compound	symmetry	theory	formation energy [eV per atom]	experiment
spinel zinc ferrite	Fd-3m	r²SCAN	-1.64	formation enthalpy = -1179.1 kJ/mol (cubic, 298 K)
triclinic NbV2O6	P1	r²SCAN+U	-2.64	-
hexagonal CaLaPt8B2	P6/mmm	r²SCAN	-0.85	-
trigonal selenium	-	r²SCAN+rVV10	0.00	Se (P21/c): formation enthalpy = 2.151 kJ/mol, or 0.02229 eV/atom (0 K, evaluated calorimetry)
monoclinic strontium aluminate	C2	r²SCAN	-3.31	SrAl2O4 (α, P21): formation enthalpy = -2338.9 kJ/mol (298 K)
tetragonal SrAg9Al2	I41/amd	r²SCAN	-0.12	-
NiRu3Ga4	Pmmm	r²SCAN	-0.39	-
monoclinic In3Sn	C2/m	r²SCAN	0.06	-
SrZnAsF	P4/nmm	r²SCAN+rVV10	-2.14	-
ZrTi3N4	R-3m	r²SCAN	-1.90	-
BaO3	Aea2	r²SCANh	-1.45	-
monoclinic Ga2AlAsSe3	Cm	r²SCAN+rVV10	-0.70	-
Cs4SrSn3Se9	R3	r²SCAN+rVV10	-1.16	-
HfCr2B2	I4/mmm	r²SCAN	-0.51	-
monoclinic Cu2MgSiSe2S2	C2	r²SCAN+rVV10	-0.74	-
orthorhombic Pd2Se3	Pmmn	r²SCAN	-0.34	-